DFT results

formula  space group  case  theory  remark  result  experiment
Ag2SnGeTe4  Fmm2  -  PET-OMat-S (machine-learned potential)  -  bulk modulus 27 GPa  -
AuInAg  R-3m, no. 166  -  PBEsol  -  volume 21 Å³/atom  -
TaNb2Mo3  P4/mmm, no. 123  -  MS-B86bl  -  volume 17 Å³/atom  -
NaIO3 (sodium iodate)  R3c, no. 161  -  HSE06  -  calculated band gap 4.0 eV  -
In3C2  R-3m, no. 166  -  r²SCAN+D3(BJ)  -  calculated band gap 0.0 eV  -
alpha-calcium fluoride  -  -  PBEsol  -  lowest optical phonon at the zone centre (negative if imaginary) 248.9 cm⁻¹; mean electronic relative permittivity 2.324; long-wavelength refractive index (mean over directions) 1.524; birefringence (extraordinary less ordinary index) 0.000  electronic permittivity = 2.045 (fluorite), refractive index = 1.4339 (fluorite, at 589 nm); CaF2 (Fm-3m): size of the birefringence = 0.0025 (evaporated film, from columnar microstructure, optic axis normal to film)
WMo5Pt2  P-4m2, no. 115  -  BEEF-vdW  doubtful  density of states within about 0.2 eV of the Fermi level 1.070 states/eV per atom  -
orthorhombic zinc silicon nitride  Pna21, no. 33  -  HSE06+BSE  -  refractive index at 589 nm with excitons 2.295  ZnSiN2 (Pna21): refractive index = 2.205 (film, at 676.4 nm, along c, TE max guided mode, assumed to be n_z)
CdMgSSe  R3m  -  MACE-MPA-0 (machine-learned potential)  -  volume 27 Å³/atom  -
VZn3  Fm-3m, no. 225  -  r²SCAN+D3(BJ)-ATM  -  volume 14 Å³/atom  VZn3 (Pm-3m): volume = 14.24 Å³/atom (diffraction)
Sc3In2AgSe8  R3m, no. 160  -  DD-RSH-CAM+SOC  -  calculated smallest direct gap 0.822 eV  -
CaPt3Al2  P6/mmm  -  PET-OMat-S (machine-learned potential)  -  elastic constant C44 62.54 GPa; Poisson's ratio (Hill average) 0.265; longitudinal speed of sound in a polycrystal 4.634 km/s; transverse speed of sound in a polycrystal 2.621 km/s; elastic Debye temperature 331.2 K  -
MoPt2S6  C2/m, no. 12  -  rVV10  -  density of states within about 0.2 eV of the Fermi level 0.272 states/eV per atom; spin polarisation near the Fermi level 68.84 %; largest spin moment on one atom 1.279 μB  -
orthorhombic BaSi2  Pnma  +1.5% uniaxial strain along [001], other dimensions held  r²SCAN+D4  -  calculated smallest direct gap 1.196 eV  BaSi2 (Pnma): smallest direct gap = 1.39 eV (film, 500 nm, 295 K, direct absorption edge from photocurrent spectrum)
TaWS4  P-6m2, no. 187  -  LDA  doubtful: it includes the strain energy of another functional's geometry  energy of formation -1.1 eV/atom  -
SrMg3S4  Cmmm, no. 65  -  MACE-MPA-0 (machine-learned potential)  without LO-TO splitting  top optical phonon 309 cm-1  -